Simulation summary

Formula & Symmetry & Functional & Remark & Result & measured \\
\hline
BaSiN2 & Cmce, No. 64 & GW (G0W0@r²SCAN) & - & calculated least direct gap 4.76 eV; quasiparticle weight at valence top 0.78; quasiparticle weight at conduction bottom 0.83; calculated band gap with spin-orbit coupling 4.62 eV; calculated least direct gap with spin-orbit coupling 4.76 eV & band gap = 4.1 eV (powder, diffuse reflectance) \\
C6H16Cl2P2Sn & P-1, No. 2 & r²SCAN+rVV10 & - & calculated least direct gap 3.70 eV; calculated band gap with spin-orbit coupling 3.62 eV & - \\
KGaCr2O8 & P-3 & hybrid DFT (HSE06) & - & calculated least direct gap 4.04 eV; calculated band gap with spin-orbit coupling 3.88 eV & - \\
C8H20Cu3N2O14P4 & P-1, No. 2 & hybrid DFT (HSE06) & - & calculated least direct gap 4.11 eV & - \\
TeSO4 & Ima2, No. 46 & GW (G0W0@r²SCAN) & - & calculated least direct gap 5.40 eV; quasiparticle weight at valence top 0.78; quasiparticle weight at conduction bottom 0.81; calculated band gap with spin-orbit coupling 4.95 eV; calculated least direct gap with spin-orbit coupling 5.17 eV & - \\
K2P2O5F2 & C2/c, No. 15 & hybrid DFT (HSE06) & - & calculated least direct gap 7.17 eV; calculated band gap with spin-orbit coupling 7.10 eV & - \\
SrAg2NpBr8 & P-1, No. 2 & r²SCAN+rVV10 & - & calculated least direct gap 1.02 eV; calculated band gap with spin-orbit coupling 1.06 eV & - \\
TlSbO3 & P-31c, No. 163 & hybrid DFT (HSE06) & - & calculated least direct gap 3.28 eV; calculated band gap with spin-orbit coupling 3.17 eV; calculated least direct gap with spin-orbit coupling 3.22 eV & - \\
C8H8ClCuN2 & P-1, No. 2 & hybrid DFT (HSE06) & - & calculated least direct gap 4.42 eV; calculated band gap with spin-orbit coupling 4.33 eV & - \\
NdTbCu2O2Se2 & P4mm, No. 99 & hybrid DFT (HSE06) & 4f levels left out & calculated least direct gap 2.42 eV & - \\
SrPbGeS4 & P21/m & hybrid DFT (HSE06) & - & calculated least direct gap 2.66 eV; calculated band gap with spin-orbit coupling 2.35 eV; calculated least direct gap with spin-orbit coupling 2.40 eV & - \\
Na4MnGe2Se6 & C2, No. 5 & DFT (r2SCAN) & - & calculated least direct gap 1.98 eV & - \\